Computed values

formula, space group, system, method, remark, result, experimental value
TiNbGe2As2, "P4mm, No. 99", -, BEEF-vdW, -, DOS within ~0.2 eV of E_F 0.295 states/eV per atom, -
half-Heusler TiPtGe, -, "uniaxial [110] strain of +1.5%, laterally clamped", r²SCAN, -, "strain energy 3.265 meV/atom; σ (uniaxial, tension positive) 3.933 GPa", -
Ba2Cd4P2SbAs, "I4mm, No. 107", -, GGA-PBEsol, -, minimum optical phonon frequency ω_min at the Γ point (imaginary modes negative) 40.02 cm^-1, -
VGaF3, "Pm-3m, No. 221", -, HSE, -, average volume per atom 14.2 Å³ per atom, -
Mg2VO3, "Immm, No. 71", -, PET-OMat-S (machine-learned potential), -, isotropic shear modulus μ (Hill approximation) 108.0 GPa; aggregate Young's modulus Y (VRH) 261.7 GPa; Poisson's ratio (Voigt–Reuss–Hill average) 0.212; longitudinal sound velocity v_l (polycrystalline) 8.543 km s⁻¹; isotropic aggregate V_S 5.164 km s⁻¹; elastic Debye temperature θ_D 786.6 K, -
SrHgIn2Ge, "I4mm, No. 107", "biaxial ε_∥ = -1.6%, (110) plane", PET-MAD-S 1.6 (machine-learned potential), -, strain energy 2.979 meV/atom; avg. in-plane stress (+ = tension) -1.144 GPa, -
BiGaO3, "Cm, No. 8", pressure: 3 GPa, r2SCAN+D3(BJ)-ATM, without LO-TO splitting, highest Γ-point phonon frequency 668 cm^-1, -
Zr3Ru, "Immm, No. 71", -, HSE, -, minimum optical phonon frequency ω_min at the Γ point (imaginary modes negative) 99.12 cm^-1, -
Ta2Mo2C3, R3m, -, r²SCAN, -, heat of formation -0.36 eV atom⁻¹, -
Sr4SnS5, "I4/mmm, No. 139", -, WC, -, average volume per atom 26.4 Å³ per atom, -
LaCo2B2, "Fddd, No. 70", in the YCo2B2 lattice, r²SCAN, -, bulk resistivity at room temperature 29.8 micro-ohm cm, "unstrained LaCo2B2 (I4/mmm): resistivity = 70 μΩ cm (polycrystal, 300 K, DC four-probe)"
Fe3Pt3Sb2As, "P-6, No. 174", in the Fe3Ni3Sb2As lattice, r2SCAN-L, -, DOS within ~0.2 eV of E_F 0.496 states/eV per atom; degree of spin polarisation around E_F -18.33 %; maximum local spin moment 2.470 Bohr magnetons, -
Be2Sn2P3As, "C2, No. 5", "biaxial ε_∥ = +1.2%, (001) plane", GGA-PBEsol, without LO-TO splitting, highest Γ-point phonon frequency 566 cm^-1, -
Zn2InAl3O8, "R-3m, No. 166", -, B3PW91, -, theoretical E_g 4.87 eV, -
CoPt8, "I4/mmm, No. 139", "biaxial ε_∥ = +1.5%, (001) plane", r²SCAN, -, DOS within ~0.2 eV of E_F 1.037 states/eV per atom; degree of spin polarisation around E_F -18.39 %; maximum local spin moment 2.352 Bohr magnetons; strain energy 5.115 meV/atom; avg. in-plane stress (+ = tension) 3.571 GPa, -
MgZrIrCo, F-43m, +3% biaxial strain in the (110) plane, r²SCAN, -, average volume per atom 16.0 Å³ per atom, -